Al2GaBAs4 in P-42m, +2.4% biaxial strain in the (001) plane | GFN1-xTB (tight binding) | energy relative to the unstrained cell 7.132 meV/atom | mean in-plane stress, positive in tension 2.320 GPa
orthorhombic C in Fmmm, +2% uniaxial strain along [100] | GFN1-xTB (tight binding) | volume 8.7 Å³ per atom [experimental value: unstrained C (Fmmm): volume 8.74 Å³/atom (diffraction)]